Crystal	Symmetry	Case	Theory	Remark	Result	measured
Y2ZnS4	Pnma	-	r2SCAN meta-GGA	-	density ρ 3.67 g/cc; decomposition energy ΔE_d (compound minus competing phases) 17 meV atom⁻¹; cohesive energy 5.06 eV atom⁻¹	-
Mg5ZrPd6	Immm, No. 71	-	r2SCAN meta-GGA	-	K_0 108 GPa	-
yttrium ruthenate	Fd-3m, No. 227	-	r2SCAN, by a search for non-collinear orders	-	total magnetic moment allowing for noncollinear order 0.00 μB per formula unit	-
Sc2MgGe2	P4/mbm, No. 127	-	r2SCAN meta-GGA	-	formation energy of the most stable exchange antisite pair 1.28 eV	-
Au2GaBO4	I-4, No. 82	-	r2SCAN meta-GGA	-	E_form -1.1 eV atom⁻¹	-
chalcopyrite zinc germanium phosphide	I-42d, No. 122	Mn at the Ge position	the study of a defect (r2SCAN, along one configuration coordinate)	-	full width at half-maximum (FWHM) of the defect-related PL band at 300 K 0.16 eV	-
CuZn2AlSe4	I-42m, No. 121	interstitial Si	the study of a defect (r2SCAN, against HSE06's band edges)	-	ΔH_f of the defect at E_F = E_VBM + E_g/2 in its most favorable growth limit 4.21 eV; midgap interstitial formation energy E_form relative to the elemental phase 4.03 eV	-
Ga4TiO8	C2/m	-	r2SCAN meta-GGA	-	density ρ 5.21 g/cc; decomposition energy ΔE_d (compound minus competing phases) 5 meV atom⁻¹; cohesive energy 5.35 eV atom⁻¹	-
BeGeSb2	I-42d, No. 122	-	RPBE	+0.26 eV on another face	hydrogen adsorption energy calculated with the RPBE functional -0.12 eV	-
rock-salt scandium arsenide	Fm-3m, No. 225	-	DFT (PBEsol)	-	cell volume per atom 20 A^3/atom	volume = 20.39 Å³/atom (diffraction)
NpRu2Zn	P4/mmm, No. 123	-	r2SCAN meta-GGA	-	shear modulus 61 GPa; elastic modulus (E) 165 GPa	-
MnFe14Ga	Cmmm, No. 65	-	r2SCAN meta-GGA	-	magnetization M 2.5 Bohr magnetons per atom	-
HfGe2O6	Pbcn, No. 60	-	HSE06 hybrid DFT	-	magnetization M 0.0 Bohr magnetons per atom	-
Ta4C5	I4/m, No. 87	(001) surface	r2SCAN meta-GGA	-	work function Φ 4.6 eV	-
Ag2SnTe2S	Cc, No. 9	(021) surface	r2SCAN meta-GGA	-	γ_surf 0.3 J/m^2	-
TaFeSi	Pnma, No. 62	(210) surface, slab: large	r2SCAN meta-GGA	-	energy of fluorine adsorption with the regularized-restored SCAN (r²SCAN) functional -1.637 eV	-
MgZrCl6	P-31c, No. 163	-	r2SCAN+rVV10	-	E_form -2.2 eV atom⁻¹	-
Ga2GeSe	I-42d, No. 122	-	r2SCAN+rVV10	-	E_form -0.3 eV atom⁻¹	-
La5RuTe4	I4/m, No. 87	-	r2SCAN meta-GGA	-	E_form -1.5 eV atom⁻¹	-
TiPt5Ga	P4/mmm, No. 123	-	r2SCAN meta-GGA	-	E_form -0.8 eV atom⁻¹	-
MnCoGe	Pnma	(112) surface	r2SCAN meta-GGA	-	γ_surf 1.6 J/m^2	-
(NO2)NbF6	Cmmm	-	r2SCAN+rVV10	-	density ρ 3.24 g/cc; decomposition energy ΔE_d (compound minus competing phases) -67 meV atom⁻¹; cohesive energy 4.55 eV atom⁻¹	-
MnNi7	Fm-3m, No. 225	native Ni interstitial	r2SCAN meta-GGA	with the framework broken	binding energy for single-Ni insertion -4.14 eV	-
TiNb5C5	C2/m	-	r2SCAN meta-GGA	-	E_form -0.7 eV atom⁻¹	-